Simulation summary

HfZr3N (Pmn21); r2SCAN meta-GGA; G-modulus: 64 GPa; Young's modulus: 165 GPa
Y6IrO12 (R-3); r2SCANh; magnetic moment: 0.00 μB per atom
InAg3Ba3 (No. 63); r2SCAN, with independent particles; film extinction coefficient at 193 nm: 1.32; refractive index n of the film at 193 nm: 0.89
BaY2Se4O12 (No. 2), gap: HSE06, wavelength: 589, thickness: 500; r2SCAN with independent particles and HSE06's gap, where absorption reaches 1 per μm; absorption onset (α = 1 μm⁻¹): 5.89 eV
SnCuCa (No. 194); r2SCAN meta-GGA; average volume per atom: 22.6 Å³ per atom
MnTa8 (No. 139); r2SCAN meta-GGA; magnetic moment: 0.00 μB per atom
Hg4Na6Cs (No. 123); r2SCAN meta-GGA; reflectance difference between polarizations at 350 nm: 6 points
CuZn2AlSe4 (I-42m); TASK; calculated offset of the lowest direct gap above the band gap from the TASK meta-GGA: 0.00 eV
ordered BiSbTe1.5Se1.5 (No. 160); HSE06 with spin-orbit coupling; conduction-band density of states mass md* on the n-type side: 0.30 m_0; calculated minimum direct gap minus fundamental gap: 0.00 eV
Ca2InN (Cmcm), wavelength: 633, thickness: 10; PBEsol, from the optical spectrum; ħω_p (Drude): 2.87 eV
infinite-layer SrFeO2 (P4/mmm), (001) surface; r2SCAN meta-GGA; surface energy: 1.17 J m⁻²
ZnPt4Sr2Si3 (No. 115), (112) surface; r2SCAN meta-GGA; surface energy: 0.92 J m⁻²
Fe5Si (No. 164); r2SCAN meta-GGA; density ρ: 7.42 g/cc; ΔE vs. competing phases: 1 meV/atom; cohesive energy Ec: 4.82 eV per atom; D(EF): 0.64 per eV per atom
CaIn7 (Fm-3m); PBEsol with the coupling to phonons; Sommerfeld coefficient: 18.25 mJ/(mol K²)
delafossite NiAgO2 (No. 166); r2SCAN meta-GGA (remark: the magnetic order is undecided); highest magnetic moment on any atom: 0.98 μB; magnetization: 0.26 T; magnitude of the spin polarization at the Fermi level: 100 %; ferromagnetic stabilization energy relative to the lowest competing magnetic order: 1 meV per magnetic atom [expt.: NiAgO2 (2H delafossite, charge-ordered tripled cell, P6322): ordered moment = 1.552 μB (for Ni, 4 K, neutron powder diffraction)]
Pd7Se4 (No. 18), (100) surface; r2SCAN meta-GGA; surface energy: 0.92 J m⁻²
Pb2MgO3 (Pnma); r2SCAN's bands fitted to HSE06's (with spin-orbit coupling); HSE06+SOC band gap of the bands used: 2.53 eV
CaNb2O6 (Cmcm); HSE06 hybrid DFT; magnetic moment: 0.00 μB per atom
AlCoFe14 (No. 65); r2SCAN meta-GGA; highest magnetic moment on any atom: 2.83 μB; magnetization: 2.38 T; magnitude of the spin polarization at the Fermi level: 37 %; ferromagnetic stabilization energy relative to the lowest competing magnetic order: 99 meV per magnetic atom
rock-salt YN; r2SCANh, of the electrons alone, at long wavelengths; birefringence δ: 0.000; n: 2.871
AgTi3 (No. 129); r2SCAN meta-GGA; density ρ: 6.06 g/cc; ΔE vs. competing phases: 59 meV/atom; cohesive energy Ec: 4.20 eV per atom; D(EF): 1.04 per eV per atom
C14 Mn2Nb, (10-11) surface; r2SCAN meta-GGA; surface energy: 2.41 J m⁻²
Hf4YN5 (No. 87); the bands' velocities (r2SCAN, with PBEsol's spin-orbit correction); r2SCAN plasma frequency: 7.44 eV
Ge2MoO6 (No. 15); HSE06, on the structure from r2SCAN+U+rVV10, of the electrons alone, at long wavelengths; birefringence δ: 0.098; n: 1.926